PBE predicts that SrZrO₃ (strontium zirconate) (space group P4mm, no. 99) has a volume of 15 Å³ per atom. Experiment gives SrZrO3 (Pnma) a volume of 13.79 Å³/atom (diffraction).

PBEsol gives ordered Sn₀.₂₅Ge₀.₂₅Si₀.₅O₂ (space group P3, no. 143) (under 8 GPa) a volume of 16 Å³ per atom.

PET-OMat-S (machine-learned potential) predicts that Mn₃O₄ (manganese(II,III) oxide) (space group Fdd2, no. 43) (remark: doubtful) has a volume of 12 Å³ per atom. In the lab, Mn3O4 (I41/amd) shows a volume of 11.22 Å³/atom (diffraction).

rev-vdW-DF2 gives CdCoO₂ (space group P4/mmm, no. 123) a volume of 11 Å³ per atom.

PET-MAD-S 1.6 (machine-learned potential) gives rutile titanium dioxide (biaxial ε_∥ = +1.5%, (110) plane) a volume of 11 Å³ per atom. In experiments on unstrained TiO2 (P42/mnm), the volume is 10.38 Å³/atom (diffraction).

PBE predicts that FePtMnNi (space group Pmmm) has a volume of 13 Å³ per atom.

LDA gives BiNbSe4 (space group P-6m2) a volume of 24 Å³ per atom.

r2SCAN gives Si₂CGe (space group R3m, no. 160) a volume of 15 Å³ per atom.

PBE gives wurtzite indium nitride a volume of 16 Å³ per atom. When InN (P63mc) is measured, the volume is 15.39 Å³/atom (diffraction).

PBE gives Y₂CrMnO₆ (space group P6̄m2, no. 187) (biaxial ε_∥ = -1.2%, (101̄0) plane) a volume of 13 Å³ per atom.

PBEsol gives TaTiRe₂ (space group P2/m, no. 10) a volume of 15 Å³ per atom.

PET-MAD-S 1.6 (machine-learned potential) predicts that InBr (indium(I) bromide) (space group Pm3̄m, no. 221) has a volume of 31 Å³ per atom. Experiment gives InBr (Cmcm) a volume of 32.67 Å³/atom (diffraction).